ordered Rb0.5K0.5O (C2/c) by r2SCANh → computed energy band gap 3.6 eV
Sr2MoH2 (Fmmm) by optB88-vdW → computed energy band gap 0.0 eV
YGaSi2O7 (C2) by HSE06 → computed energy band gap 6.1 eV
RbRhTe2 (P-3m1), constrained to the KRhTe2 lattice by GW (G₀W₀@r2SCAN) → computed energy band gap 1.4 eV
MgCd3S4 (P3m1), -1.5% uniaxial strain along [0001] by HSEsol → computed energy band gap 2.5 eV
Sc3Cu2Zn (P4/mmm), uniaxially strained by -0.5% along [110] by r2SCAN+D3(BJ)-ATM → computed energy band gap 0.0 eV
chalcopyrite CuGaSe2 (I-42d), +0.8% uniaxial strain along [100] by TASK → computed energy band gap 1.0 eV [experiment: unstrained CuGaSe2 (I-42d): band gap = 1.7 eV (experimental value quoted from Samanta)]
ordered FrNaTe0.75Se0.25 (I4mm) by PBEsol → computed energy band gap 1.6 eV
ZrVSn (I4/mmm) by LDA → computed energy band gap 0.0 eV
YPdAs (P-6m2) by SCAN → computed energy band gap 0.0 eV
RbYS2 (R3m) by TM → computed energy band gap 2.5 eV [experiment: RbYS2 (R-3m): band gap = 4.04 eV (doped, band edge in photoluminescence excitation)]
ScSbO4 (Cmmm), uniaxial ε_[010] = +1.6%, ε⊥ = 0 by LDA → computed energy band gap 1.5 eV
LiK2BiCl6 (R3) by HISS → computed energy band gap 5.2 eV
LuPt2Si2 (I4/mmm), constrained to the LuCr2Si2 lattice by HSE06 → computed energy band gap 0.0 eV
Na4BaP2 (R-3m) by DD-r2SCANH → computed energy band gap 2.0 eV
ordered Cd0.75Hg0.25S0.75Te0.25 (Pmm2) by r2SCAN+SOC → computed energy band gap 0.4 eV